Simulation summary

## Mg4HgTe5 (R3m)
PBEsol0+SOC results
volume: 33.1 Å³/atom

## LaLu$_{5}$WO$_{12}$ (#1)
PET-OMAD-S (machine-learned potential) results
volume: 13.5 Å³/atom

## InS (#12)
SevenNet-0+D3(BJ) (machine-learned potential) results
volume: 26.3 Å³/atom
measured: InS (Pnnm): volume 23.29 Å³/atom (diffraction)

## InAl4P2Sb3 (Cm)
PET-OMat-S (machine-learned potential) results
volume: 26.9 Å³/atom